Calculated properties

Task: estimate the DFT (PBE) result for nickel (Ni) (space group #225).
Answer: single-crystal elastic constant C12 156.2 GPa, single-crystal elastic constant C44 127.4 GPa, largest single-site spin moment (m_max) 0.650 μB, isotropic Poisson ratio (VRH) 0.294, aggregate compressional wave velocity VP 5.975 km s⁻¹ and transverse sound velocity vt of the polycrystalline aggregate 3.228 km s⁻¹
In experiments on it, the C12 is 150 GPa (rounded values), the C44 is 123 GPa (single crystal, mean of published measurements), the ordered moment is 0.6 μB (fcc, for Ni, 0 K, neutron diffraction), the Poisson's ratio is 0.312 (293 K, unmagnetised, soft), the longitudinal speed of sound is 5630 m/s (from measured elastic properties) and the transverse speed of sound is 2929 m/s (293 K, unmagnetized, soft).

Q: What does RPBE give for cobalt (Co) (space group #225)?
A: The single-crystal elastic constant C12 is 156.4 GPa, the single-crystal elastic constant C44 is 134.7 GPa, the largest single-site spin moment (m_max) is 1.711 μB, the isotropic Poisson ratio (VRH) is 0.301, the aggregate compressional wave velocity VP is 5.845 km s⁻¹ and the transverse sound velocity vt of the polycrystalline aggregate is 3.119 km s⁻¹.
Experimentally, it has a C12 of 160 GPa (298 K), a C44 of 92 GPa (298 K) and a Poisson's ratio of 0.337 (β (fcc), 298 K). Experimentally, Co (P63/mmc) has a longitudinal speed of sound of 5.73 km/s (polycrystal). Experimentally, Co (cubic close-packed (fcc), nanocrystalline, Fm-3m) has an ordered moment of 1.8 μB (film, 21.6 nm, for Co, 300 K, SQUID magnetometry). Experimentally, Co (hcp, P63/mmc) has a transverse speed of sound of 3037 m/s (polycrystal).